| crystal | symmetry | case | theory | remark | result | observed |
|---|---|---|---|---|---|---|
| rhombohedral AsPbSbSi | R3m | two-dimensional (2D) nanosheet, 1L | MS2 | doubtful | conduction band minimum below the vacuum level 4.3 eV | - |
| wurtzite GaN | - | (10-10) surface, film thickness 5.6 Å | DFT-PBE | - | conduction band minimum below the vacuum level 3.9 eV | electron affinity 4.06 eV ((10-10) face, scanning tunnelling spectroscopy in vacuum) |
| tetragonal As3GaIn2 | I-4m2 | (100) surface, film thickness 8.4 Å | DFT-PBEsol | - | conduction band minimum below the vacuum level 4.0 eV | - |
| rutile O2Ti | P42/mnm | (110) surface, film thickness 13.0 Å | DFT-PBEsol | - | ionization potential 7.4 eV | ionisation energy 8.2 eV ((110) face) |
| trigonal AlAs2Ga5P4 | P3m1 | Zn substitutional on Ga (ZnGa) (site 2 of 5), Zn doping level: 20% | DFT-PBEsol | - | unit-cell parameter a 3.862 Å; unit-cell parameter c 19.36 Å; doped-site bond distance d_avg, averaged over the 4 nearest neighbours 2.368 Å; change in average atomic volume -0.540 % | - |
| trigonal AsGa2N | P3m1 | - | DFT-PBE | - | unit-cell parameter a 3.630 Å; unit-cell parameter c 6.098 Å; calculated density 5.450 g/cm^3; mean nearest-neighbor separation 2.118 Å; minimum nearest-neighbour distance 1.971 Å | - |
| orthorhombic Br2Ca | - | (001) surface, film thickness 6.5 Å | DFT-HSE06 | - | calculated band gap Eg 5.2 eV | - |
| cubic TaW | Pm-3m | - | DFT-PBE | - | density of states within about 0.2 eV of the Fermi energy 0.728 states/eV per atom; mean Fermi speed 6.786 10⁵ m/s | - |
| HfZrSe2Te2 | Pm | sheet, 1 layer | PBE+D3(BJ) | - | WF 4.8 eV | - |
| γ-Ge3N4 | Fd-3m | Al substituting for Ge (4-fold site), 1 in 12 | DFT (LDA) | - | energy of substitution -0.9 eV | - |
| Pb2F2ClBr | P4mm | neutral O interstitial, 24-atom cell, from the pure elements | SevenNet-l3i5 (machine-learned potential) | - | energy of formation 1.0 eV | - |
| orthorhombic CuSn4 | Ccce | (110) surface, film thickness 11.3 Å | DFT-PBEsol | - | density of states within about 0.2 eV of the Fermi energy 0.457 states/eV per atom | - |
| BaMn2P2 | - | (101) film, about 11 Å thick, with As for the outermost P | DFT-PBEsol | - | WF 4.1 eV | - |
| orthorhombic Al4InSb5 | Imm2 | - | DFT-PBE | - | unit-cell parameter a 4.463 Å; b-axis length 22.30 Å; unit-cell parameter c 6.303 Å | - |
| tetragonal HfN3Ti2 | I4/mmm | neutral vacancy on the N sublattice (VN) (next to 1 Hf and 5 Ti), 30-atom supercell, referenced to the pure elements | DFT-PBEsol | - | energy of formation 3.2 eV | - |
| NiFe | P-6m2 | (11-20) surface, 7.4 Å film | DFT-PBE | doubtful | degree of spin polarisation around EF -70.51 % | - |
| orthorhombic AlBiNi2 | Pmn21 | (100) surface, film thickness 7.9 Å | DFT-PBE | - | density of states within about 0.2 eV of the Fermi energy 0.546 states/eV per atom | - |
| trigonal In3PSb2 | P3m1 | neutral Sb on the P site (SbP), periodic cell with 24 atoms | DFT-PBE | - | avg. 1NN radial relaxation around the defect (+ outward, − inward) 0.178 Å; largest displacement of a host atom 0.237 Å | - |
| rhombohedral O4Sc2Zn | R3m | - | MACE-MPA-0 (machine-learned potential) | - | bulk modulus K 151 GPa | - |
| monoclinic CaI6Mg2 | C2/m | two-dimensional (2D) nanosheet, 1L | MACE-MPA-0+D3(BJ) (machine-learned potential) | - | cleaving energy 0.2 J/m^2 | - |
| body-centered tetragonal In | - | (001) surface, film thickness 9.2 Å | DFT-PBE | - | WF 3.9 eV | In (tetragonal, In type, I4/mmm): work function 4.08 eV |
| Li2PdO2 | Immm | (010) surface, 7.6 Å film | DFT-PBE | - | conduction band minimum below the vacuum level 3.3 eV | - |
| hexagonal GaS | P-6m2 | two-dimensional (2D) nanosheet, N = 4 layers | DFT (LDA) | - | ionization potential 5.7 eV | GaS (P63/mmc): ionisation energy 6.5 eV |
| trigonal AsIn2P | P3m1 | (11-20) surface, film thickness 6.3 Å | DFT-PBE | - | ionization potential 5.3 eV | - |